DFT results

At the DFT-HSE06 level, monoclinic Li2SiSe3 (Cc) shows a computed E_gap of 3.59 eV.

According to DFT-r2SCAN, the (221) surface of cubic V6RhCu (Pm-3) has a surface energy of 3.06 J/m^2.

At the DFT-r2SCAN level, hexagonal HgS (P6_3mc) shows a modulus of elasticity in shear of 15 GPa and a Young's modulus of 40 GPa.

At the DFT-r2SCAN level, tetragonal ordered Mg1.5Hg0.5Au (P4/mmm) shows a mass density of 10.00 g/cm^3, an energy above the lowest-energy combination of other phases of -2 meV/atom, a cohesive energy of 2.56 eV atom⁻¹ and an electronic DOS g(E_F) of 0.26 per eV per atom.

According to DFT-r2SCAN, rhombohedral Sc2SnP (R-3m) has a ΔH_f of -1.16 eV atom⁻¹.

According to DFT-r2SCAN, rhombohedral Cs2Hf(BO3)2 (R-3m) has a modulus of elasticity in shear of 34 GPa and a Young's modulus of 81 GPa.

At the DFT-HSE06 level, hexagonal Tl3BO3 (P6_3/m) shows a computed E_gap of 2.07 eV.

According to r2SCAN+rVV10, from the optical spectrum, trigonal Mo2C (P-31m) has a Drude plasma frequency of 4.70 eV.

At the r2SCAN+rVV10 level, orthorhombic AgSbSe (Pnma) shows a ΔH_f of -0.09 eV atom⁻¹.

According to DFT-HSE06, CuAlBr4 (P-42c) has a computed E_gap of 3.99 eV. As measured, CuAlBr4 (P-42c) has an optical gap of 4.39 eV (powder, diffuse reflectance onset).

According to isotropic Eliashberg theory in r2SCAN, cubic YPd3S4 (Pm-3n) has a r2SCAN superconducting transition temperature from isotropic Eliashberg theory of 2.3 K.

According to r2SCAN+rVV10, the (010) surface of orthorhombic Na2CdS2 (Ibam) has a surface energy of 0.42 J/m^2.

According to DFT-r2SCAN, Ni13Zn3 (Im-3m) has a bulk elastic modulus of 196 GPa.

At the DFT-r2SCAN level, cubic HfAs (Fm-3m) shows a mass density of 10.70 g/cm^3, an energy above the lowest-energy combination of other phases of 94 meV/atom, a cohesive energy of 5.67 eV atom⁻¹ and an electronic DOS g(E_F) of 0.45 per eV per atom.

At the phonons at Γ and the response to a field (r2SCAN+rVV10) level, hexagonal AlTe (P6_3/mmc) shows a static relative permittivity supplied to AMSET of 8.5 and an effective phonon energy for polar optical scattering of 36 meV.

At the Boltzmann equation in the hybrid HSE06 level, CaLaMgTaO6 (Pc) (temperature: 300) shows an average lattice thermal conductivity at 300 K from the Boltzmann transport equation (HSE06) of 3.21 W/(m K), a smallest principal value of the lattice thermal conductivity tensor at 300 K (HSE06) of 2.88 W/(m K), a lattice thermal conductivity anisotropy ratio κ_max/κ_min at 300 K (BTE, HSE06) of 1.22, a phonon ⟨Γ/ω⟩ at 300 K (HSE06, BTE) of 2.80 % and a wave-like tunneling fraction of κ_L at 300 K from the Boltzmann transport equation with HSE06 of 15.00 %.